DFT results

With PBEsol+D3(BJ), we obtain for AuF3 (C2/m) a theoretical band-gap energy of 1.39 eV.

With r2SCAN, we obtain for orthorhombic Ni2Ti4Si3Ge (No. 38) (in the Ti4Pd2Si3Ge lattice) an electronic density of states near the Fermi level (within about 0.2 eV) of 0.518 states/eV per atom.

Calculations on VNi7 (Fm-3m) with PBEsol yield a formation energy from the elements of -0.09 eV per atom.

Calculations on rhombohedral Ga4Ni2CoCa (No. 166) (under biaxial strain of -1.5% in the (10-10) plane) with r2SCAN yield a (10-10) out-of-plane strain of 1.245 %.

Calculations on orthorhombic W3Ta2C2N3 (No. 38) (under biaxial strain of -4.5% in the (010) plane) with PET-MAD-S 1.6 (machine-learned potential) yield a volume of 9.9 Å³/atom.

Calculations on cubic LiPd2Sc (No. 225) with r2SCAN yield a ρ of 6.974 g/cm³, a mean nearest-neighbour distance of 2.736 angstrom, a lattice parameter a of 6.318 angstrom and an average distance from the Li site to its 8 nearest neighbors of 2.736 angstrom.

With r2SCAN, we obtain for Ti2WAl (P4/mmm) a bulk modulus K of 153 GPa.

With r2SCAN, we obtain for trigonal Ge4Sn2STe5 (No. 156) a direction-averaged hole mass m_h (harmonic mean) of 0.487 mₑ, a VRH shear modulus G of 21.44 GPa, a polycrystalline Young's modulus (Hill) of 52.17 GPa, an elastic constant C11 of 85.21 GPa and an elastic constant C12 of 20.61 GPa.

With LDA, we obtain for monoclinic C5H12N2S (No. 14) (external pressure of 0.5 GPa) a direction-averaged hole mass m_h (harmonic mean) of 3.095 mₑ.

Calculations on orthorhombic CrSiO3 (No. 51) (FM configuration) with LDA (remark: doubtful: it relaxed to a cell whose proportions differ from the given one's by over 8%) yield a net spin moment of 0.80 μB/atom.

Calculations on Cd2SnZnO4 (P2/m) (at 16 GPa) with SOGGA yield an optical reflectance for 589 nm light of 24.82 %, an optical constant n at 589 nm of 2.390, an imaginary part of the refractive index at 589 nm of 1.107, an optical constant n at 193 nm of 1.828 and an imaginary part of the refractive index at 193 nm of 1.157.

With r2SCAN, we obtain for IrPt2PdSi4 (Pm) (+2% biaxial strain in the (010) plane) an electronic density of states near the Fermi level (within about 0.2 eV) of 0.213 states/eV per atom, an E_strained − E_unstrained of 9.072 meV per atom and a direction-averaged in-plane stress σ_ip (positive for tension) of 4.560 GPa.

Calculations on Mo2IrCo5 (Amm2) with PBEsol yield a net spin moment of 0.19 μB/atom.

With r2SCAN, we obtain for HP3-SiS2 a volume of 22.4 Å³/atom. Experimentally, it has a volume of 21.34 Å³/atom (diffraction).

With PBEsol+DMFT, we obtain for monoclinic Pt2MoSe5Te (No. 8) a long-time d-shell moment in the paramagnet (maximum over sites) of 0.095 μB and a maximum instantaneous local moment of a d shell of 1.773 μB.

With rVV10, we obtain for ZrTeFI (R3m) (on the lattice of ZrTeHI) a bulk modulus K of 62 GPa.